We ran DFT (PBEsol) on Sr<sub>2</sub>HgPBi (P2<sub>1</sub>/m) and found that its B<sub>0</sub> is 31 GPa.
We ran PET-OMat-S (machine-learned potential) on Li<sub>3</sub>SbO<sub>4</sub> (lithium orthoantimonate) (I4/mmm) (remark: without LO-TO splitting) and found that its top zone-centre optical mode is 684 cm⁻¹.
When SnSc<sub>3</sub>P<sub>2</sub> (P6<sub>3</sub>/mmc) is calculated with hybrid DFT (HSE06) (remark: without LO-TO splitting), the top zone-centre optical mode is 367 cm⁻¹.
We ran HSE06+D3(BJ) on PtZrSe<sub>2</sub>Te<sub>2</sub> (P-3m1) and found that its calculated band gap is 0.0 eV.
When K<sub>2</sub>TeI<sub>2</sub>Br<sub>2</sub> (Fmmm) is calculated with DSH, the calculated band gap is 3.3 eV.
When Cr2Se2ClI (Pmm2) is calculated with r²SCAN+rVV10, the longest I–neighbour distance in the first coordination sphere is 2.688 Å.
We ran RPA@r²SCAN on CaSn2 (R-3m) and found that its E<sub>form</sub> is -0.5 eV per atom.
We ran hybrid DFT (HSE06) on Zn5Sc3 (Cmmm) and found that its Debye temperature Θ<sub>D</sub> from the average sound velocity is 366.9 K.
When Ba2Pb2Sb2O (I4/mmm) is calculated with SevenNet-l3i5 (machine-learned potential) (remark: without LO-TO splitting), the top zone-centre optical mode is 159 cm⁻¹.
When W2RuCo5 (Amm2) (+1.5% uniaxial strain along [010]) is calculated with PET-OMat-S (machine-learned potential), the strain energy is 2.919 meV per atom and the uniaxial stress (tension positive) is 5.161 GPa.
When ZrAl<sub>4</sub>GeS<sub>10</sub> (Amm2) (+1% biaxial strain in the (100) plane, other dimensions held) is calculated with DFT (r2SCAN) (remark: doubtful), the electron effective mass is 0.90 mₑ.
When MoNbS<sub>2</sub>Se<sub>2</sub> (R3m) (at 3 GPa) is calculated with mBEEF, the calculated band gap is 0.0 eV.
We ran DFT (r2SCAN) on antifluorite magnesium germanide (Fm-3m) (+2% biaxial strain in the (111) plane, other dimensions held) and found that its strain energy is 7.057 meV per atom and its mean in-plane stress σ<sub>∥</sub> (positive = tensile) is 2.624 GPa.
When ZnCd<sub>6</sub> (R-3) is calculated with DFT (PBEsol), the lowest q = 0 optical phonon frequency ν<sub>opt</sub> (minus sign if imaginary) is 34.63 cm⁻¹.
We ran HSE03 on PdSe<sub>2</sub> (palladium diselenide) (Pa-3) (at 6 GPa) and found that its calculated band gap is 0.0 eV. Measurements on PdSe2 (orthorhombic, Pbca) find a band gap of 0.4 eV (polycrystal, thermal gap, p-type).
When spinel cadmium aluminate (at 4 GPa) is calculated with DFT (PBEsol), the calculated lowest direct band-gap energy E<sub>dir</sub> is 2.824 eV.
When Ba2WO5 (Pnma) is calculated with CAM-B3LYP, the calculated band gap is 7.5 eV. In the lab, it shows a band gap of 3.9 eV (powder, UV-vis diffuse reflectance).
When CdLi<sub>2</sub>SiS<sub>2</sub>Te<sub>2</sub> (C2) is calculated with SG4 (remark: without LO-TO splitting), the top zone-centre optical mode is 514 cm⁻¹.
When Ta<sub>2</sub>Mg<sub>2</sub>O<sub>7</sub> (C2/m) (-0.5% uniaxial strain along [100]) is calculated with DFT (PBEsol), the calculated lowest direct band-gap energy E<sub>dir</sub> is 3.930 eV.
When ZrLi<sub>4</sub>S<sub>4</sub> (I-42m) is calculated with DFT (LDA), the V/N is 21 A^3/atom.
When Sn<sub>2</sub>Ba<sub>3</sub>O<sub>7</sub> (Cmmm) is calculated with DFT (r2SCAN), the E<sub>form</sub> is -2.5 eV per atom.
We ran B3LYP on Ge<sub>2</sub>Sb<sub>4</sub>SeTe<sub>7</sub> (Pm) (+1.12% shear strain between [010] and [001]) (remark: doubtful) and found that its calculated band gap is 0.8 eV.
When Hg<sub>4</sub>CdSTe<sub>4</sub> (Imm2) (on the lattice of MgHg4STe4) is calculated with DFT (r2SCAN), the avg. NN distance r<sub>NN</sub> is 2.752 Å and the mean distance between the cadmium site and the 4 closest atoms is 2.702 Å.
When Ba3SnO4 (Amm2) is calculated with WC, the V/N is 20 A^3/atom.
We ran DFT (r2SCAN) on Lu<sub>2</sub>O (P-3m1) and found that its E<sub>form</sub> is -2.0 eV per atom.
When CdSn<sub>2</sub>O<sub>2</sub>I<sub>2</sub> (C2/m) is calculated with vdW-DF-cx, the electron effective mass is 0.34 mₑ.
When Al<sub>2</sub>PtRu (P4/mmm) is calculated with DFT (PBEsol), the B<sub>0</sub> is 220 GPa.
We ran DFT (r2SCAN) on Al<sub>2</sub>Zn<sub>2</sub>MgCa (P-3m1) and found that its E<sub>form</sub> is -0.2 eV per atom.
When AuCu6In (P-6m2) is calculated with PET-OMat-S (machine-learned potential), the lowest q = 0 optical phonon frequency ν<sub>opt</sub> (minus sign if imaginary) is 45.21 cm⁻¹.
When MnMgRb<sub>2</sub>F<sub>6</sub> (P4/mmm) (+1% biaxial strain in the (001) plane) is calculated with DSH (remark: not the ground state), the calculated band gap is 9.2 eV.
When Sn<sub>3</sub>HfS<sub>4</sub>Se<sub>2</sub>Te<sub>2</sub> (Cm) (-0.8% biaxial strain in the (001) plane) is calculated with r²SCAN+D3(BJ), the DOS near E<sub>F</sub> (about ±0.4 eV) is 0.193 states/eV per atom, the strain energy is 0.710 meV per atom and the mean in-plane stress σ<sub>∥</sub> (positive = tensile) is -0.466 GPa.
We ran AM05 on Ti3TaC3 (Cmcm) (+1.6% biaxial strain in the (010) plane) and found that its DOS near E<sub>F</sub> (about ±0.4 eV) is 0.387 states/eV per atom.